DFT results

At the SCAN0 level, ordered Zn$_{0.5}$Mg$_{0.5}$S$_{0.25}$Se$_{0.75}$ [P3m1] shows a calculated lowest direct band-gap energy E$_{dir}$ of 3.767 eV.
At the HSE06+D3 level, AsOF [Cc] (at 8 GPa) shows a calculated lowest direct band-gap energy E$_{dir}$ of 5.349 eV.
According to DFT-HSE06, Pm2O3 [P-3m1] (remark: 4f levels left out) has a calculated lowest direct band-gap energy E$_{dir}$ of 5.762 eV.
At the r2SCAN+SOC level, C$_{6}$H$_{14}$N$_{4}$O$_{4}$Te$_{2}$ [P-1] (at 0.5 GPa) shows a calculated lowest direct band-gap energy E$_{dir}$ of 1.815 eV.
According to GW (G0W0@HSE06), Ga$_{2}$Al$_{4}$As$_{5}$P [P3m1] has a calculated lowest direct band-gap energy E$_{dir}$ of 2.296 eV.
At the DFT-HSE06 level, K$_{2}$TiBr$_{4}$I$_{2}$ [C2/m] (at 3 GPa) shows a calculated lowest direct band-gap energy E$_{dir}$ of 2.158 eV and a median energy of optical transitions of 6.754 eV.
At the DFT-r2SCAN level, ordered In$_{0.25}$Ga$_{0.125}$Al$_{0.625}$N [Cm] shows a calculated lowest direct band-gap energy E$_{dir}$ of 2.493 eV.
At the HSE06+D3 level, C$_{6}$H$_{2}$Ga$_{2}$Cl$_{2}$O$_{4}$ [P-1] shows a calculated lowest direct band-gap energy E$_{dir}$ of 2.538 eV.
At the BEEF-vdW level, C20H18N4 [P-1] shows a calculated lowest direct band-gap energy E$_{dir}$ of 1.962 eV.
According to r2SCAN+D3(BJ), C12H6N2O2S [P21/c] (at 6 GPa) (remark: doubtful: the cell isn't fully relaxed) has a calculated lowest direct band-gap energy E$_{dir}$ of 2.105 eV.
According to DFT-HSE06, Ag2GeSSe2 [Cmc21] (+2.4% biaxial strain in the (001) plane, other dimensions held) has a calculated lowest direct band-gap energy E$_{dir}$ of 1.385 eV, an energy difference ΔE with respect to the unstrained lattice of 8.914 meV per atom and a mean in-plane normal stress in the tension-positive convention of 2.201 GPa.
At the DFT-HSE06 level, CuAg5As2S8 [C2] (at 1.5 GPa) shows a calculated lowest direct band-gap energy E$_{dir}$ of 1.663 eV.
At the GW (G0W0@r2SCAN) level, MgAl$_{10}$O$_{16}$ [R3m] (-1.6% uniaxial strain along [1-100]) shows a calculated lowest direct band-gap energy E$_{dir}$ of 7.762 eV.
According to LC-ωPBE, AgY$_{3}$As$_{2}$Te$_{2}$ [P-4m2] has a calculated lowest direct band-gap energy E$_{dir}$ of 6.314 eV.
According to RS-DDH, Sr2Zr3O8 [C2/m] (at 4 GPa) has a calculated lowest direct band-gap energy E$_{dir}$ of 6.739 eV.
At the DFT (LDA) level, XeC$_{2}$O$_{4}$F$_{2}$ [C2/m] (-3% biaxial strain in the (100) plane) shows a calculated lowest direct band-gap energy E$_{dir}$ of 2.978 eV.
According to vdW-DF2, C$_{6}$H$_{10}$ClNO$_{2}$ [P-1] has a calculated lowest direct band-gap energy E$_{dir}$ of 5.196 eV.
At the HSE06+D3 level, niobium trisulfide-I (+1.6% biaxial strain in the (001) plane, other dimensions held) shows a calculated lowest direct band-gap energy E$_{dir}$ of 1.449 eV, an energy difference ΔE with respect to the unstrained lattice of 4.937 meV per atom and a mean in-plane normal stress in the tension-positive convention of 2.768 GPa. When unstrained NbS3 (type II, P21/m) is measured, the band gap is 0.38 eV (Peierls (CDW) gap 2Δ, below the Peierls transition, resistivity).
According to PBEsol+D3(BJ), C$_{6}$N$_{6}$Se$_{3}$ [P2$_{1}$] (at 2 GPa) has a calculated lowest direct band-gap energy E$_{dir}$ of 0.715 eV.
According to DFT (LDA), CaCu$_{2}$Se$_{2}$ [P-3m1] (on the lattice of CaCu2S2) has a calculated lowest direct band-gap energy E$_{dir}$ of 0.971 eV.
At the TASK level, BeZnTe2 [P-4m2] shows a calculated lowest direct band-gap energy E$_{dir}$ of 3.201 eV.
According to HSE12, Cu$_{2}$CdSiSe$_{2}$Te$_{2}$ [C2] has a calculated lowest direct band-gap energy E$_{dir}$ of 1.632 eV and a median energy of optical transitions of 5.182 eV.
At the DFT-HSE06 level, Al$_{3}$B$_{2}$Sb$_{5}$ [I-4m2] (-1.5% biaxial strain in the (001) plane) shows a calculated lowest direct band-gap energy E$_{dir}$ of 0.783 eV, an energy difference ΔE with respect to the unstrained lattice of 4.105 meV per atom and a mean in-plane normal stress in the tension-positive convention of -1.949 GPa.
At the LDA (VWN) level, LaTlSeTe [P-6m2] (-1.6% biaxial strain in the (0001) plane) shows a calculated lowest direct band-gap energy E$_{dir}$ of 2.001 eV.
At the DD-r2SCANH level, O1-nickel dioxide [P-3m1] (+1.12% shear strain between [11-20] and [1-100]) shows a calculated lowest direct band-gap energy E$_{dir}$ of 2.374 eV.
According to r2SCAN+D3(BJ), P [R-3m] (at 4 GPa) has a calculated lowest direct band-gap energy E$_{dir}$ of 1.816 eV. Experiment gives P (orthorhombic layered black phosphorus, Cmce) at ambient pressure a band gap of 0.3 eV (electrical measurements).
At the vdW-DF3-opt1 level, RbInAsH [P6$_{3}$mc] shows a calculated lowest direct band-gap energy E$_{dir}$ of 0.665 eV.
According to DFT-HSE06, MnZrO$_{3}$ [R3c] (-0.75% biaxial strain in the (0001) plane) has a calculated lowest direct band-gap energy E$_{dir}$ of 4.571 eV and a maximum atom-resolved spin moment of 4.522 μB.
According to DFT-r2SCAN, Zn$_{2}$ScAl$_{3}$O$_{8}$ [Cm] has a calculated lowest direct band-gap energy E$_{dir}$ of 3.472 eV.
According to DFT (LDA), Li$_{3}$MoO$_{3}$Cl$_{3}$ [R3] has a calculated lowest direct band-gap energy E$_{dir}$ of 2.689 eV.
According to DFT (LDA), C$_{6}$H$_{2}$B$_{2}$Cl$_{2}$Se$_{4}$ [P-1] (at 2 GPa) has a calculated lowest direct band-gap energy E$_{dir}$ of 2.704 eV.
According to HSE06@PBE, PbBi$_{2}$O$_{6}$ [P-31m] (at 7.5 GPa) has a calculated lowest direct band-gap energy E$_{dir}$ of 1.499 eV.